Simulation summary

Formula; Symmetry; Case; experiment; Functional; Calculated smallest direct gap [eV]
baddeleyite (zirconia); -; -2.4% [010] uniaxial strain; unstrained ZrO2 (monoclinic, P21/c): smallest direct gap 5.3 eV (electron energy loss spectroscopy); HSE06; 5.454
CsCuSe; Cmcm; -; -; r2SCAN+D4; 1.788